Simulation summary

AlGa₂N₃ (I4̄m2, #119); PBEsol; lowest q = 0 optical phonon frequency ν_opt (minus sign if imaginary): 172.8 cm⁻¹; average high-frequency dielectric constant: 5.404; long-wavelength refractive index n_∞ averaged over polarisation directions: 2.325; birefringence (n_e − n_o): -0.008
tetragonal ZrO₂; PBE; lowest q = 0 optical phonon frequency ν_opt (minus sign if imaginary): 72.83 cm⁻¹; average high-frequency dielectric constant: 5.470; long-wavelength refractive index n_∞ averaged over polarisation directions: 2.339; birefringence (n_e − n_o): -0.160 [experiment: electronic permittivity 4.9 (tetragonal, orientation average); ZrO2 (baddeleyite, P21/c): size of the birefringence 0.07 (single crystal, at 589 nm); ZrO2 (tetragonal, P42/nmc): refractive index 2.05 (film, visible region, approximate)]
alpha-LiAlO2 (R-3m); PBEsol; lowest q = 0 optical phonon frequency ν_opt (minus sign if imaginary): 256.7 cm⁻¹; average high-frequency dielectric constant: 3.113
In₄P₂AsSb (P4̄m2, #115), at 8 GPa; GFN1-xTB (tight binding); lowest q = 0 optical phonon frequency ν_opt (minus sign if imaginary): -60.45 cm⁻¹
fluorite-type BaF₂; LDA; lowest q = 0 optical phonon frequency ν_opt (minus sign if imaginary): 203.6 cm⁻¹; average high-frequency dielectric constant: 2.458 [experiment: electronic permittivity 2.12 (295 K, infrared reflectivity)]
L12 Pt₃Ti (Pm3̄m, #221); r2SCAN; lowest q = 0 optical phonon frequency ν_opt (minus sign if imaginary): 102.2 cm⁻¹
Ca₃GeAs (Pm3̄m, #221); PBE; lowest q = 0 optical phonon frequency ν_opt (minus sign if imaginary): -26.12 cm⁻¹
PtScSb (F4̄3m, #216), at the lattice parameters of YPtSb; r2SCAN; lowest q = 0 optical phonon frequency ν_opt (minus sign if imaginary): 116.9 cm⁻¹
CuCoFeCr (F4̄3m, #216); PET-OMat-S (machine-learned potential); lowest q = 0 optical phonon frequency ν_opt (minus sign if imaginary): 156.5 cm⁻¹
Pt₂ZrLi (Fm3̄m, #225), at 4 GPa; PET-OMAD-S (machine-learned potential); lowest q = 0 optical phonon frequency ν_opt (minus sign if imaginary): 101.1 cm⁻¹
β-ZnPd (P4/mmm, #123), ε_[001] = -1.6%, uniaxial; PBEsol; lowest q = 0 optical phonon frequency ν_opt (minus sign if imaginary): 184.2 cm⁻¹
AgAs (P6₃/mmc, #194); PBEsol; lowest q = 0 optical phonon frequency ν_opt (minus sign if imaginary): 84.20 cm⁻¹
Pb₂ScPSe₆ (Fm3̄m, #225); PET-MAD-S 1.6 (machine-learned potential); lowest q = 0 optical phonon frequency ν_opt (minus sign if imaginary): -109.3 cm⁻¹
InCoO3 (Pm-3m); SevenNet-l3i5 (machine-learned potential); lowest q = 0 optical phonon frequency ν_opt (minus sign if imaginary): -168.7 cm⁻¹
B₂NP (P3m1, #156); PBEsol; lowest q = 0 optical phonon frequency ν_opt (minus sign if imaginary): 266.4 cm⁻¹
Ni₂Pt₂GeSi₃ (Pm, #6); PET-OMat-S (machine-learned potential); lowest q = 0 optical phonon frequency ν_opt (minus sign if imaginary): 74.31 cm⁻¹